Computed values

When monoclinic Zr₂Nb₂Ge₃ (C2/m) is calculated with PET-OMat-S (machine-learned potential), the average volume per atom is 18.7 A^3/atom.
When Pb3Hg2S5 (R3m) is calculated with r²SCAN+rVV10, the average volume per atom is 26.5 A^3/atom.
When elpasolite cesium sodium scandium chloride is calculated with r²SCANh, the average volume per atom is 28.9 A^3/atom.
When rhombohedral Ba₂NiPdO₆ (R3) is calculated with PET-OMat-S (machine-learned potential), the average volume per atom is 15.3 A^3/atom.
We ran r2SCAN meta-GGA on tetragonal Cs₂CdF₄ (I4/mmm) and found that its average volume per atom is 21.1 A^3/atom.
We ran DFT (PBEsol) on orthorhombic MoPtGe (Pnma) and found that its average volume per atom is 15.0 A^3/atom.
When tetragonal magnesium orthogermanate (Mg₂GeO₄) (I4̄2d) (+3% biaxial strain in the (001) plane) is calculated with HSE06 hybrid DFT, the average volume per atom is 12.5 A^3/atom. Experimentally, unstrained Mg2GeO4 (Fd-3m) has a volume of 10.01 Å³/atom (diffraction).
We ran MACE-MPA-0 (machine-learned potential) on tetragonal CaCdO₂ (P4/mmm) and found that its average volume per atom is 13.8 A^3/atom.